Compound  Space group  Case  lab value  Theory  Remark  Result
Cu₄Fe₅Pt  P4/mmm, No. 123  -  -  PET-OMat-S (machine-learned potential)  -  c44 103.2 GPa; Poisson's ratio (Hill) 0.304; polycrystalline longitudinal sound velocity 5.097 km s⁻¹; speed of sound (shear waves, polycrystal) 2.705 km s⁻¹; θD from elastic constants 389.6 K
moissanite-6H (silicon carbide)  -  -  SiC (3C, F-43m): smallest direct gap = 6.0 eV (298 K)  DFT (r2SCAN)  -  theoretical Eg^dir 3.543 eV
LiSbO₃ (lithium antimonate)  R-3, No. 148  -  -  DFT (PBEsol)  doubtful  reciprocal of the direction-averaged inverse hole effective mass 3.300 mₑ
CuAu-ordered AlGaN₂  -  -  -  vdW-DF  -  theoretical energy gap 2.69 eV
Ge₆Mn₃Nb₃Y  P6mm, No. 183  -1.6% equibiaxial strain in (0001)  -  DFT (PBEsol)  -  D(E) averaged from about 0.4 eV below to about 0.4 eV above EF 0.502 states/eV per atom; spin polarisation near the Fermi level 14.58 %; maximum spin magnetic moment on a single atom 1.983 μ_B; strain energy Es 7.823 meV/atom; half-trace of the in-plane stress tensor (compression negative) -5.027 GPa
AgAuTa₆  Pm-3, No. 200  -  -  EAM (force field)  -  V/N 18.8 Å^3/atom
As₂Ga₂In₃Sb₃  Imm2, No. 44  -  -  PET-OMAD-S (machine-learned potential)  -  wavenumber of the lowest-lying optical phonon at the Brillouin zone centre (negative if imaginary) 36.22 cm⁻¹
TaNb2CN2  Imm2  +2% biaxial strain in the (010) plane, other dimensions held  -  DFT (PBE)  -  D(E) averaged from about 0.2 eV below to about 0.2 eV above EF 0.295 states/eV per atom; strain energy Es 17.35 meV/atom; half-trace of the in-plane stress tensor (compression negative) 11.99 GPa
SSeZr  C2/m, No. 12  uniaxially strained by -0.75% along [010]  -  GFN1-xTB (tight binding)  doubtful: it relaxed to a cell whose proportions differ from the given one's by over 8%; without LO-TO splitting  highest phonon wavenumber at q = 0 (without LO–TO splitting) 277 cm⁻¹
AlInMgO₄  R3m, No. 160  at p = 1.5 GPa  -  SevenNet-l3i5 (machine-learned potential)  -  V/N 11.4 Å^3/atom
MgHgTe2  P3m1  -  -  DFT (PBE)  doubtful: the gap is so narrow that the bands may be inverted  CBM effective mass 0.04 mₑ
CaPb2Zr3O9  Amm2  -1% uniaxial strain along [010]  -  DFT (PBEsol)  -  largest Pb–ligand distance in the first coordination shell 2.340 Å; average Poisson strain 0.354 %
AlMgO₅P  P2₁/c, No. 14  -  -  DFT (PBEsol)  -  V/N 12.5 Å^3/atom
AlAs₅Ga₄  R3m, No. 160  -  -  GFN1-xTB (tight binding)  -  bulk modulus 57 GPa
HfO₈Si₃  C222, No. 21  -  -  r2SCAN+D3(BJ)-ATM  -  mean high-frequency relative permittivity 3.403; mean long-wavelength refractive index 1.845
vacancy-ordered double perovskite Rb2SnCl6  Fm-3m  +1.5% uniaxial strain along [110]  -  DFT (r2SCAN)  doubtful  reciprocal of the direction-averaged inverse hole effective mass 1.581 mₑ
HfKLaO₆Pb  F-43m, No. 216  -  -  DFT (PBEsol)  -  CBM effective mass 0.43 mₑ
H4MnO2Br2  C2/m  +2% uniaxial strain along [010]  -  DFT (PBEsol)  not the ground state  V/N 14.4 Å^3/atom
In2HfZrSi2  P-3m1  -  -  DFT (r2SCAN)  -  theoretical energy gap 0.00 eV
ZrN (zirconium nitride)  P6₃/mmc, No. 194  -  ZrN (B1, Fm-3m): Debye temperature = 515 K (calorimetric, computed per mole of metal atoms, not per mole of all atoms, low-temperature specific heat); ZrN (Fm-3m): Poisson's ratio = 0.25  DFT (PBEsol)  -  c33 542.8 GPa; c44 121.9 GPa; Poisson's ratio (Hill) 0.253; polycrystalline longitudinal sound velocity 7.995 km s⁻¹; speed of sound (shear waves, polycrystal) 4.597 km s⁻¹; θD from elastic constants 667.6 K
GaO₃Sc  R32, No. 155  -  -  DFT (r2SCAN)  -  bulk modulus 209 GPa
diamond-cubic tin  -  -  volume = 34.19 Å³/atom (diffraction)  DFT (r2SCAN)  -  V/N 35.4 Å^3/atom
AgAu  R-3m, No. 166  -  -  PET-OMAD-S (machine-learned potential)  -  bulk modulus 138 GPa
ZrO₂ (zirconium dioxide)  C2/m, No. 12  -  ZrO2 (P21/c): volume = 11.70 Å³/atom (diffraction)  DFT (r2SCAN)  -  V/N 14.9 Å^3/atom